trigonal HfZrTiTe6 (space group P3m1, No. 156) was studied in BEEF-vdW, where its DOS within ~0.2 eV of E_F equals 0.389 states/eV per atom.

rhombohedral Hf2S3 (space group R-3m, No. 166) was studied in rev-vdW-DF2, where its calculated bandgap equals 0.00 eV.

trigonal Y2CN2O2 (space group P-3m1, No. 164) (+4.5% [11-20]/[1-100] shear strain) was studied in r2SCAN, where its average nearest-neighbor distance ⟨d_NN⟩ equals 1.790 angstrom, its smallest first-neighbour distance of yttrium equals 2.212 angstrom and its maximum distance from Y to its first-shell neighbors equals 2.624 angstrom.

Within vdW-DF2, tetragonal Zr4AuIn3 (space group P4/mmm, No. 123) is found to have a calculated bandgap of 0.00 eV.

Within HSE06, rhombohedral ordered HgS0.2Te0.8 (space group R3m, No. 160) is found to have a calculated bandgap of 0.00 eV.

Within HISS, MgBiO3 (space group R-3) is found to have a calculated bandgap of 2.72 eV.

orthorhombic HfTiVN3 (space group Imm2, No. 44) was studied in PET-OMat-S (machine-learned potential), where its V/N equals 10.2 A^3/atom.

Within r2SCAN+D3(BJ)-ATM, Ca2S3O3 (space group C2) is found to have an electron effective mass m* of 0.67 m_e.

hexagonal Mg4Pt2GaGe (space group P-6m2, No. 187) was studied in BLYP, where its DOS within ~0.2 eV of E_F equals 0.164 states/eV per atom.

Sc2TiS4 (space group Cmmm) was studied in r2SCAN, where its V/N equals 19.1 A^3/atom.

Experiment gives unstrained BiVO4 (Pbcn) a volume of 13.46 Å³/atom (diffraction). tetragonal scheelite bismuth vanadium tetraoxide (uniaxial strain ∥ [001]: -1%) was studied in MACE-MPA-0 (machine-learned potential), where its V/N equals 13.1 A^3/atom.

triclinic ordered In0.5Ga0.25Al0.25Sb0.25P0.75 (space group P1, No. 1) was studied in PBEsol, where its bulk modulus K equals 67 GPa.